{"formula": "TiPtCuZn", "sg": "I-4m2, tetragonal", "xc": "MACE-MPA-0 (machine-learned potential)", "volume [Å³/atom]": 14.5}
{"formula": "BaMnCoP2", "sg": "I-4m2", "xc": "HSE06", "volume [Å³/atom]": 17.6}
{"formula": "Lu2Pd2PBiO2", "sg": "P4mm", "xc": "r2SCAN+D3(BJ)-ATM", "volume [Å³/atom]": 17.7}
{"formula": "ZrV2", "sg": "I4/mmm, tetragonal", "xc": "SCAN+rVV10", "volume [Å³/atom]": 16.4, "measured": "ZrV2 (Fd-3m): volume = 17.15 Å³/atom (diffraction)"}
{"formula": "ordered Sc0.5Al0.5N", "sg": "R3m, rhombohedral", "xc": "TM", "volume [Å³/atom]": 12.4}
{"formula": "CuAu-ordered Ga2AsSb", "sg": "P-4m2", "xc": "SCAN", "volume [Å³/atom]": 25.7}
{"formula": "SrSnZnSb2", "sg": "Cmc21", "xc": "PET-MAD-S 1.6 (machine-learned potential)", "volume [Å³/atom]": 29.3}
{"formula": "W4Nb2C3Si3", "sg": "P3m1, trigonal", "xc": "PET-MAD-S 1.6 (machine-learned potential)", "volume [Å³/atom]": 12.9}
{"formula": "α-SnS", "sg": "Pnma, orthorhombic", "case": "(010) biaxial strain, ε = -2.4%", "xc": "PBEsol", "remark": "doubtful: it relaxed to a cell whose proportions differ from the given one's by over 8%", "volume [Å³/atom]": 22.7, "measured": "unstrained SnS (Pnma): volume = 24.54 Å³/atom (diffraction)"}
{"formula": "RuPd2NiGe2", "sg": "P-4m2, tetragonal", "xc": "r2SCAN+rVV10", "volume [Å³/atom]": 14.2}
{"formula": "pyrite-type GeO2", "xc": "rigid-ion Morse (force field)", "volume [Å³/atom]": 8.9, "measured": "GeO2 (P42/mnm): volume = 9.26 Å³/atom (diffraction)"}
{"formula": "WSCl4", "sg": "P-1, triclinic", "case": "at 2 GPa", "xc": "PET-MAD-S 1.6+D3(BJ) (machine-learned potential)", "volume [Å³/atom]": 22.9, "measured": "WSCl4 (P-1) at ambient pressure: volume = 26.27 Å³/atom (diffraction)"}
{"formula": "Ca6InGaO2", "sg": "Fm-3m, cubic", "case": "at 4 GPa", "xc": "N12", "volume [Å³/atom]": 20.4}
{"formula": "SrCuSb", "sg": "P-6m2, hexagonal", "xc": "TM", "volume [Å³/atom]": 25.5}
{"formula": "NaGeP", "sg": "R3m", "xc": "MS2", "volume [Å³/atom]": 21.6}
{"formula": "ordered Mg0.75Zn0.25O", "sg": "C2/m, monoclinic", "case": "(010) biaxial strain, ε = +1.6%", "xc": "rigid-ion Morse (force field)", "volume [Å³/atom]": 9.6}